First-principles data

Compound; Space group; System; expt.; Method; Remark; V/N [Å3/atom]
ordered Rb2KAu2Br0.5Cl0.5; Imm2; -; -; PBEsol; -; 31.3
PbPdF6; R-3; -1% (0001) biaxial strain; -; r2SCAN; doubtful: two programs disagree under PBEsol; 15.3
Y3Sb2Se; P-3m1; -; -; SCAN; -; 27.7
PdGe; P213; at 5 GPa; PdGe (Pnma) at ambient pressure: volume = 15.75 Å³/atom (diffraction); vdW-DF3-opt2; -; 15.3
Y3IrNi2; P4/mmm; -; -; HSE03; -; 19.4
stannite-type ZnAg2GeS4; -; -; -; LDA; -; 20.2
Ga5AlN4As2; P3m1; -; -; PBEsol; -; 14.7
Sn3NiBa; I4mm; -2% (001) biaxial strain; -; PET-OMAD-S (machine-learned potential); -; 24.3
YTaN2O; Pmc21; -; -; HSE06; -; 12.5
ordered In0.6Al0.4P0.2As0.8; R3m; -; -; GFN1-xTB (tight binding); -; 24.6
TeSe2; R-3m; uniaxial strain ε = +1% along [1-100]; -; HSE06+D3; -; 28.3
TlY2CsSe4; P-6m2; uniaxial strain ε = +1% along [0001]; -; r2SCAN; -; 31.0